Fe2Mn0.75V0.25Al [I4/mmm, tetragonal], randomly substituted solid solution; DFT (r2SCAN) (remark: The cell didn't keep the structure that is given, since it was strained by 11%, so its values are those of a distorted form); volume 13 Å³ per atom
(Y0.104In0.896)2O3 [Ia-3, cubic], randomly substituted solid solution; DFT (r2SCAN); volume 13 Å³ per atom
BaZr0.75Bi0.25O3 [Pm-3m, cubic], randomly substituted solid solution; DFT (r2SCAN); volume 15 Å³ per atom
orthorhombic CaGe2O5; DFT (r2SCAN); volume 11 Å³ per atom [experiment: CaGe2O5 (P1): volume 11.28 Å³/atom (diffraction)]